| formula | symmetry | case | method | remark | result | observed |
|---|---|---|---|---|---|---|
| NiAs-type PV | No. 194 | (10-10) face, 8.0 Å thick film | PBEsol | - | density of states within about 0.2 eV of the Fermi energy 0.907 states/eV per atom | - |
| tetragonal LaVO4 | I41/amd | (110) surface, 5.3 Å film | HSE06 | - | calculated E_g 4.9 eV | LaVO4 (P21/c): optical gap 3.4 eV (roughly, from a Tauc plot that assumes an indirect gap, at room temperature, by diffuse reflectance, on a polycrystal) |
| Li6NaSc | No. 166 | (10-10) face, 7.2 Å thick film | PBEsol | - | density of states within about 0.2 eV of the Fermi energy 0.867 states/eV per atom | - |
| CoPtSi2 | No. 31 | - | PBEsol | - | a-axis length 3.421 Å; b-axis lattice constant 5.246 Å; c lattice constant 5.872 Å | - |
| ClNaO3 | No. 11 | (0 0 1) face, 6.2 Å thick film | PBEsol | - | average nearest-neighbor distance 1.705 Å; film thickness (nucleus to nucleus) 5.201 Å; shortest interatomic distance 1.478 Å | - |
| CsCl-type IrY | - | (1 1 0) face, 19.1 Å thick film | r2SCAN | - | average nearest-neighbor distance 2.917 Å; film thickness (nucleus to nucleus) 17.05 Å; shortest interatomic distance 2.812 Å | - |
| LiAlO2 | P41212 | (001) surface, 9.4 Å film | PBEsol+D3(BJ) | - | electron affinity χ 2.5 eV | - |
| 1T-Se2Sn | No. 164 | sheet, thickness 1 layer | RPBE | - | VBM depth below vacuum 5.9 eV | - |
| BiSbSe2Te | R3m | sheet, 1 layer | r2SCAN+D3(BJ) | - | m_e* 0.11 m₀ | - |
| CrCuS2 | No. 160 | (11-20) face, 5.2 Å thick film | r2SCAN | - | work function Φ 5.2 eV | - |
| Br9Cs3P2 | No. 164 | - | PBEsol | - | formation energy -1.2 eV/atom | - |
| GeSc2Se2Te2 | No. 44 | (0 1 0) face, 8.5 Å thick film | PW91 | doubtful: it includes the strain energy of another functional's geometry | surface energy 0.2 J m-2 | - |